crystal	symmetry	experiment	theory	heat of formation [eV per atom]
LiIn	Fd-3m	-	AM05	-0.28
calcium metagermanate perovskite	Pnma, no. 62	CaGeO3 (triclinic, P-1): formation enthalpy -1285.3 kJ/mol, or -2.6642 eV/atom (298 K)	BLYP	-2.21
kagome Fe₃Sn₂	-	-	DFT (LDA)	0.06
monoclinic barium orthotitanate (Ba₂TiO₄)	P2₁/c, no. 14	formation enthalpy -2243 kJ/mol	DFT-PBEsol	-3.10